First-principles data

Q: What does SevenNet-l3i5 (machine-learned potential) give for PdNiCu2Sn4 (space group P-3m1, trigonal)?
A: The volume is 19 Å³/atom.

Q: What does AM05 give for In2Ag3Sn2 (space group C2/m, monoclinic)?
A: The volume is 22 Å³/atom.

Task: estimate the DFT-PBE result for a sheet of WMoSeS2Te (+1.6% uniaxial strain along a shortest lattice vector) (remark: doubtful).
Answer: ionization energy 5.7 eV

Q: What does rev-vdW-DF2 give for MnP-type palladium monosilicide (space group Pnma, orthorhombic)?
A: The density of states within about 0.2 eV of the Fermi level is 0.286 states/eV per atom.

Q: What does DFT-r2SCAN give for L10 iron palladium?
A: The density of states within about 0.2 eV of the Fermi level is 0.615 states/eV per atom, the spin polarisation near the Fermi level is -59.61 % and the largest spin moment on one atom is 3.225 μB.
Experiment gives it an ordered moment of 3.01 μB (for Fe, extrapolated from room temperature to 0 K, by neutron diffraction).

Task: estimate the PET-OMat-S (machine-learned potential) result for PtPdNi2Si4 (space group Pm).
Answer: volume 14 Å³/atom

Q: What does MACE-MPA-0 (machine-learned potential) give for Cr3ReSi4 (space group R3, rhombohedral)?
A: The elastic constant C44 is 129.9 GPa.

Task: estimate the DFT-r2SCAN result for Na6O2BrI (space group P4/mmm, tetragonal) (remark: doubtful: it includes the strain energy of another functional's geometry).
Answer: formation energy -1.6 eV/atom